formula & space group & case & functional & remark & result & measured \\
\hline
SnPbGe2Si20 & #1 & - & PET-OMat-S (machine-learned potential) & - & polycrystalline transverse sound velocity 3.924 km/s; elastic Debye temperature θD 462.7 K & - \\
GeSi3O8 & Immm & - & PBE0 & - & calculated maximum bandgap in the neighbourhood of the Fermi energy 6.708 eV; calculated highest occupied to lowest unoccupied eigenvalue gap 6.708 eV & - \\
TiNb2MnP2 & #31 & - & MACE-MPA-0 (machine-learned potential) & - & elastic Debye temperature θD 495.7 K & - \\
Mg5Au & #155 & - & DFT-PBE & - & D(E) averaged from about 0.4 eV below to about 0.4 eV above EF 0.351 states/eV per atom & - \\
SiC & #44 & - & DFT (LDA) & - & average distance from C to its 4 nearest neighbors 1.821 Å & - \\
Co2Al3 & #12 & Fe_Co, 25% Fe-doped & SCAN & - & D(E) averaged from about 0.4 eV below to about 0.4 eV above EF 0.506 states/eV per atom & - \\
Ge3Sn2SiN8 & #6 & - & PBEsol+D3 & - & alloy formation enthalpy from the Pm parent compounds Ge3Si3N8 and Ge3Sn3N8 17.43 meV/atom & - \\
TiNbC2 & #166 & (11-20)-oriented surface, d_slab = 7.7 Å & DFT-PBEsol & - & workfunction 3.90 eV & - \\
cuprite Cu2O & - & (111)-oriented surface, d_slab = 9.8 Å & DFT (r2SCAN) & - & calculated smallest direct gap 0.717 eV & bulk Cu2O (cuprite, Pn-3m): band gap 2.0 eV \\
HfSi & P63/mmc & - & WC & doubtful: it includes the strain energy of another functional's geometry & ΔHf -0.46 eV/atom & HfSi (Pnma): formation enthalpy -34 kcal/mol (298 K, listed as formation energy) \\
WRuO4 & #113 & (001)-oriented surface, d_slab = 17.0 Å & DFT-PBEsol & doubtful: the gap is so narrow that the bands may be crossed or inverted & calculated band-gap energy 0.09 eV & - \\
Zn2Al5 & #12 & (001)-oriented surface, d_slab = 8.3 Å & rSCAN & - & workfunction 4.30 eV & - \\
Ge5Si & Imm2 & (010) surface, 6.1 Å film, hydrogen-capped & DFT-PBE & - & excess energy per unit surface area vs. the bulk and free H2 molecules 0.346 J/m² & - \\
KAlMo2O8 & P-3m1 & (10-10) surface, 9.7 Å film & DFT (r2SCAN) & - & IP 6.54 eV & - \\
NaLiTaNbO6 & #146 & - & DFT (LDA) & - & calculated band-gap energy 3.28 eV & - \\
chalcopyrite CuInS2 & #122 & - & MACE-MPA-0+D3(BJ) (machine-learned potential) & - & ΔHf -0.54 eV/atom & formation enthalpy -222 kJ/mol (give or take 0.034, from 902 to 1,110 K, by Knudsen-cell mass spectrometry) \\